Simulation summary

| Formula | Symmetry | System | measured | Theory | Remark | Result |
|---|---|---|---|---|---|---|
| Ni | - | - | volume 10.94 Å³/atom (293 K, diffraction) | PBE+rVV10L | - | average volume per atom 10.7 Å³/atom |
| silver subfluoride (Ag2F) | P-3m1, no. 164 | - | - | GGA-PBEsol | - | N(E) within ~0.2 eV of EF 0.131 states/eV per atom |
| SnSSe | - | sheet, +0.75% uniaxial strain in its plane, at right angles to a shortest lattice vector | - | vdW-DF2 | - | strain-induced change in total energy 0.390 meV per atom; σ2D (uniaxial, tensile positive) 0.362 N/m |
| LaIrSi3 | I4mm | - | volume 18.04 Å³/atom (diffraction) | RPBE | - | average volume per atom 18.6 Å³/atom |
| La3Sc | Imm2, no. 44 | uniaxial strain ∥ [010]: +1.2% | - | MACE-MPA-0 (machine-learned potential) | - | strain-induced change in total energy 0.854 meV per atom; longitudinal stress in uniaxial tension (+) or compression (−) 0.659 GPa |
| ordered GeS0.25Se0.625Te0.125 | Pm, no. 6 | uniaxial strain ∥ [100]: +2% | - | HSE06@PBE | - | calculated E_gap 1.19 eV |
| Ga2AlPAs2 | I-4m2 | -0.75% uniaxial strain along [100] | - | PET-OMAD-S+D3(BJ) (machine-learned potential) | - | average volume per atom 21.2 Å³/atom |
| Si2GeO6 | C2, no. 5 | (001) biaxial strain, ε = -2% | - | rigid-ion Morse (force field) | - | average volume per atom 13.2 Å³/atom |
| ordered Cd0.25Zn0.75S | P3m1, no. 156 | uniaxial strain ∥ [1-100]: -1.2% | - | GGA-PBEsol | - | harmonic mean of the directional hole effective masses 0.472 mₑ; strain-induced change in total energy 0.721 meV per atom; longitudinal stress in uniaxial tension (+) or compression (−) -0.935 GPa |
| BaCl2 | P-62m | - | - | HSE | - | calculated E_gap 5.85 eV |
| ZnIn6SiN8 | P3m1, no. 156 | - | - | GFN1-xTB (tight binding) | - | average volume per atom 16.3 Å³/atom |
| Sc2FeAlO6 | R3, no. 146 | - | - | PET-OMat-S (machine-learned potential) | - | C44 86.88 GPa |
| MgNiGa4 | I4/mcm | - | - | GGA-PBE | - | a 6.266 Å; c lattice constant 10.38 Å |
| rhombohedral BaTiO3 | R3m, no. 160 | at 10 gigapascals | BaTiO3 (R3m) at ambient pressure: volume 12.84 Å³/atom (diffraction) | PET-OMAD-S (machine-learned potential) | doubtful | average volume per atom 11.9 Å³/atom |
| rock-salt TaC | Fm-3m | +2% uniaxial strain along [111] | - | rev-vdW-DF2 | - | N(E) within ~0.2 eV of EF 0.324 states/eV per atom; ⟨vF⟩ 9.307 10⁵ m/s; strain-induced change in total energy 5.560 meV per atom; longitudinal stress in uniaxial tension (+) or compression (−) 8.267 GPa |
| CuIr | P-6m2, no. 187 | - | - | PET-OMAD-S (machine-learned potential) | - | heat of formation 0.10 eV atom⁻¹ |
| Cs2CdPbBr6 | Fm-3m, no. 225 | (001) biaxial strain, ε = -1% | - | PET-OMat-S (machine-learned potential) | - | strain-induced change in total energy 1.158 meV per atom; average in-plane normal stress (+ tensile, − compressive) -0.483 GPa |
| ZrTaNb4N6 | C2/m, no. 12 | (100) biaxial strain, ε = +1% | - | PET-OMat-S (machine-learned potential) | - | average volume per atom 11.3 Å³/atom |
| RuPtNi6Si8 | Pm, no. 6 | - | - | DFT-LDA | - | N(E) within ~0.4 eV of EF 0.308 states/eV per atom |
| 2H-Si0.5Ge0.5 | - | (11-20) biaxial strain, ε = -1.2% | - | PET-OMAD-S (machine-learned potential) | - | strain-induced change in total energy 2.936 meV per atom; average in-plane normal stress (+ tensile, − compressive) -1.901 GPa |
| ordered Sn0.5Ge0.25Si0.25 | C2/m, no. 12 | +4.5% (100) biaxial strain, out-of-plane dimension fixed | - | HSE | - | calculated E_gap 0.00 eV |
| luzonite Ga0.75Al0.25As | P-43m, no. 215 | (001) biaxial strain, ε = +2.4% | - | RPBE+D4 | - | electron effective mass m* 0.06 mₑ |
| Mg2GeSnN4 | Pc | +1% biaxial strain in the (001) plane | - | HSE06@PBE | - | calculated E_gap 2.69 eV |
| MoSSe | - | 2D slab, +1.5% in-plane biaxial strain | - | Stillinger-Weber (force field) | - | minimum optical phonon frequency ω_min at the Γ point (imaginary modes negative) 133.1 cm^-1 |
| Ag | C2/m, no. 12 | (001) biaxial strain, ε = +2.4% | unstrained Ag (Fm-3m): density 10.5 g/cm³ (pure) | GGA-PBE | - | a 4.211 Å; unit-cell parameter b 4.269 Å; c lattice constant 2.893 Å; calculated density 9.976 g/cm³; mean nearest-neighbour distance 2.893 Å; shortest center-to-vertex distance in the Ag coordination polyhedron 2.893 Å |
| Hg2AsBr | R3m, no. 160 | cell parameters taken from Hg2AsI | - | DFT-LDA | - | minimum optical phonon frequency ω_min at the Γ point (imaginary modes negative) 17.51 cm^-1 |
| wurtzite GaSb | - | +3.38% [1-100]/[11-20] shear strain | - | DFT-LDA | - | strain-induced change in total energy 3.321 meV per atom; σ_shear 1.130 GPa |
| InY3Al2N6 | P3m1, no. 156 | - | - | SCAN | - | calculated Eg^dir 1.569 eV |
| GaAlAs2 | P3m1 | - | - | GGA-PBE | - | C33 137.8 GPa; C44 32.42 GPa; Poisson's ratio (Voigt–Reuss–Hill average) 0.243; estimated Vickers hardness (empirical correlation) 5.941 GPa; longitudinal wave speed cL in a polycrystal 5.191 km/s; transverse elastic wave velocity in the polycrystal 3.024 km/s |
| Al4NP2As | R3m, no. 160 | - | - | GFN1-xTB (tight binding) | - | polycrystalline shear modulus in the Voigt-Reuss-Hill approximation 31.53 GPa; Hill Young's modulus EH 82.45 GPa; C11 122.2 GPa; C12 51.63 GPa; C13 40.43 GPa; C33 132.5 GPa |
| CsLuS2O8 | C2/m, no. 12 | (100) biaxial strain, ε = +1.5% | - | PBE+D3(BJ) | - | electron effective mass m* 0.56 mₑ |
| ordered Ge0.5Si0.5O2 | Cmmm, no. 65 | - | - | r²SCAN | - | electron effective mass m* 0.36 mₑ |